Computed values

Formula & Space group & Case & expt. & Functional & Remark & Atomic volume [A^3/atom] \\
\hline
Cs2AgBiBr6 & P4/mmm & P4/mmm order with 33% unlike pairs & - & MACE-MPA-0 (machine-learned potential) & - & 40 \\
normal spinel Mg$_2$TiO$_4$ & - & - & - & AM05 & - & 11 \\
CoFe & C2/m & - & CoFe (Pm-3m): volume = 11.66 Å³/atom (diffraction) & MEAM (force field) & - & 11 \\
ZrVNiSi$_2$ & I-4m2 & - & - & SevenNet-0 (machine-learned potential) & - & 15 \\
Au$_4$AgIn$_2$Sn & Pmm2 & -1.5% uniaxial strain parallel to [100] & - & PET-OMAD-S (machine-learned potential) & - & 20 \\
Zn$_2$Ag$_3$In$_3$ & P-6m2 & - & - & PET-MAD-S 1.6 (machine-learned potential) & - & 19 \\
SiC & Pmma & - & SiC (R3m): volume = 10.34 Å³/atom (diffraction) & GFN1-xTB (tight binding) & doubtful: it relaxed to a cell whose proportions differ from the given one's by over 8% & 12 \\
TiW$_2$MoS$_8$ & P3m1 & -1.5% uniaxial strain parallel to [11-20] & - & PBE+D3(BJ) & - & 17 \\
CuInB$_2$C$_2$ & P-3m1 & - & - & PET-OMat-S (machine-learned potential) & - & 11 \\
NbW$_2$Mo$_2$Si$_{10}$ & Fmmm & (100) biaxial strain, ε = +1.6% & - & PET-OMAD-S (machine-learned potential) & - & 14 \\
ordered Al$_{0.75}$In$_{0.25}$P & P-43m & P-42m ordering & - & MACE-MPA-0 (machine-learned potential) & - & 22 \\
rock-salt ZrC & Fm-3m & - & volume = 12.98 Å³/atom (298 K, diffraction) & DFT-r2SCAN & - & 13 \\